1. TaPbS2 [P63/mmc]: SCAN (remark: doubtful) density of states N(E) averaged over approximately E_F ± 0.4 eV 0.307 states/eV per atom
2. cubic lithium fluoride (LiF) [Fm3̄m], (110) surface plane, 9.9-Å-thick slab: r2SCAN meta-GGA surface energy γ 0.94 J m⁻² [experimental value: LiF (Fm-3m): surface energy 0.34 J/m² (single crystal, solid-vapour)]
3. MgCaCl4 [P2/m]: PBE+D3(BJ) calculated min. direct gap 4.966 eV
4. cubic Hf₃ZrPt₄Ge₄ [P4̄3m]: DFT (PBEsol) electron band mass 1.01 mₑ
5. monoclinic La₂TaAsO₈ [Cm]: DFT (PBEsol) heat of formation -2.81 eV per atom
6. Ni2AsI [P-6m2], (11-20) surface, 3.7 Å film: DFT-LDA calculated VBM–CBM gap 0.00 eV
7. hexagonal CaLiAs [P6̄2m], (101̄0) surface plane, 18.6-Å-thick slab: r2SCAN meta-GGA VBM depth below vacuum 3.06 eV
8. orthorhombic Hf₃SiO₈ [Cmmm], (010) surface plane, 9.9-Å-thick slab: PBE0@PBE VBM depth below vacuum 8.74 eV
9. willemite-II Si3N4 [I-43d], neutral Si vacancy, 28-atom cell, Si-rich: PBEsol+D3 (remark: doubtful: it includes the strain energy of another functional's geometry) defect formation energy 10.67 eV
10. W3Ge2Si4 [Fmm2], (010) surface, 6.9 Å film: DFT (PBEsol) (remark: doubtful: it includes the strain energy of another functional's geometry) surface energy γ 2.08 J m⁻²
11. tetragonal Zr₂GeSiO₈ [I4̄]: DFT (PBE) (remark: doubtful: it includes the strain energy of another functional's geometry) heat of formation -2.75 eV per atom
12. monoclinic Hf₂TiC₃ [P2/m]: DFT (PBEsol) length of lattice vector a 4.521 Å, b lattice parameter 4.518 Å, unit-cell edge length c 7.135 Å
13. orthorhombic Co₂Cu₂Al [Imm2], (110) surface plane, 6.2-Å-thick slab: DFT (PBEsol) surface energy γ 1.79 J m⁻²
14. trigonal Mg₃ICl₅ [P31m], neutral Cu in an interstitial position, 27-atom cell, chemical potentials of the pure elements: rev-vdW-DF2 defect formation energy 3.49 eV
15. AgAl5 [C2/m], Zn substituting for Ag, 1 in 6: r2SCAN meta-GGA length of lattice vector a 14.71 Å, b lattice parameter 2.883 Å, unit-cell edge length c 4.806 Å, average distance from the dopant site to its 12 nearest neighbors 2.825 Å, ΔV_atom/V_atom -0.489 %
16. monoclinic Nb₂SeS₃Br₄ [Cm], sheet, 2 ML: r²SCAN+D3(BJ) average nearest-neighbour interatomic distance 2.426 Å, thickness excluding van der Waals radii 10.56 Å, mean interlayer distance 6.497 Å
17. Pt3In5Ga [I-4m2], (100) surface, 9.1 Å film: AM05 WF 4.09 eV
18. MoPt2-type VNi₂, (100) surface plane, 6.2-Å-thick slab: rev-vdW-DF2 (remark: doubtful: it includes the strain energy of another functional's geometry) surface energy γ 2.89 J m⁻²
19. Fe2Co2PdPtMnNi [R3m]: r²SCAN+rVV10 density of states N(E) averaged over approximately E_F ± 0.4 eV 0.787 states/eV per atom, spin polarisation in the vicinity of the Fermi level -59.88 %, maximum atom-resolved spin moment 3.631 μB
20. trigonal Mg₂Cd₄Se₃Te₃ [P3m1], Sb substitutional on Cd (site 2 of 4), 1/12 substitution: vdW-DF-cx (remark: doubtful: it includes the strain energy of another functional's geometry) ΔE_sub 2.19 eV
21. TaNb2N3 [Amm2]: AM05 density of states N(E) averaged over approximately E_F ± 0.4 eV 0.109 states/eV per atom
22. orthorhombic Mn₂SeSO₈ [Amm2]: LDA+U hole effective mass (harmonic mean over directions) 1.091 mₑ, maximum atom-resolved spin moment 4.526 μB
23. B1 lead monotelluride, (001) surface plane, 9.7-Å-thick slab: DFT (PBEsol) E_vac − E_CBM 3.79 eV [experimental value: PbTe (Fm-3m): electron affinity 4.6 eV]
24. Pb3S2Se [I4/mmm]: MACE-MPA-0 (machine-learned potential) heat of formation -0.55 eV per atom
25. tetragonal plumbous fluoride (PbF₂) [P4₁2₁2], (001) surface plane, 10.0-Å-thick slab: r²SCAN+D3(BJ) E_vac − E_CBM 2.22 eV
26. orthorhombic Zn₃SSe₂ [Cmc2₁]: r2SCAN meta-GGA length of lattice vector a 11.81 Å, b lattice parameter 6.812 Å, unit-cell edge length c 6.455 Å, mass density 4.940 g cm⁻³, average nearest-neighbour interatomic distance 2.375 Å, min. internuclear distance 2.336 Å
27. IrPtAu2 [P-6m2], (11-20) surface, 6.9 Å film: DFT (PBE) calculated VBM–CBM gap 0.00 eV
28. monoclinic RuCoIrNiSi₈ [P2/m]: vdW-DF-cx calculated VBM–CBM gap 0.00 eV
29. triclinic In₄P₂AsSb [P1], Sn substitutional on Sb, 1/4 substitution: PBE+D3(BJ) (remark: doubtful) M_tot per cell 0.159 μB, maximum atom-resolved spin moment 0.018 μB
30. hexagonal Ta₃SnS₆ [P6₃/mcm]: vdW-DF2 density of states N(E) averaged over approximately E_F ± 0.4 eV 0.268 states/eV per atom
31. rhombohedral diindium trioxide: DFT (PBE) (remark: doubtful) mean high-frequency relative permittivity 5.309, n_∞ (orientational average) 2.304 [experimental value: In2O3 (Ia-3): electronic permittivity 4.08 (single crystal), refractive index 1.9985 (minimum-deviation prism)]
32. Zn2C [Pnnm], Co substituting for Zn, 1 in 16: AM05 (remark: doubtful: it includes the strain energy of another functional's geometry) ΔE_sub 0.23 eV